DFT results

r2SCAN, against HSE06's band edges run on zinc-blende CdSe [F-43m], interstitial Sb finished: donor energy level below the bottom of the conduction band = 0.43 eV, depth of the defect's deepest level from the nearer band edge = 0.70 eV
r²SCAN run on orthorhombic V72MnGe23N24 [Fmm2] finished: D_calc = 6.73 g/cm3, decomposition energy (negative if stable) = 19 meV/atom, cohesive energy per atom = 5.33 eV atom⁻¹, DOS at the Fermi level = 0.62 per eV per atom
r2SCAN+rVV10 run on monoclinic CdAl4As4S [Cm] finished: computed smallest direct gap = 2.26 eV
r2SCAN+rVV10 run on tetragonal TlSn2Br5 [I4/mcm] finished: net magnetic moment μ = 0.00 μB/atom
r²SCAN run on monoclinic Sc5SiTe5 [C2/m] finished: D_calc = 5.07 g/cm3, decomposition energy (negative if stable) = 34 meV/atom, cohesive energy per atom = 4.59 eV atom⁻¹, DOS at the Fermi level = 0.28 per eV per atom
r2SCAN+U run on Fe3O4 [Imma] finished: volume per atom = 10.7 Å^3/atom [experimental value: Fe3O4 (Fd-3m): volume = 10.58 Å³/atom (293 K, diffraction)]
r2SCAN+U run on Sc2In4O9 [P-3c1] finished: shear elastic modulus = 73 GPa, E-modulus = 192 GPa
r²SCAN run on MgGeTeO6 [P-31c] finished: volume per atom = 10.8 Å^3/atom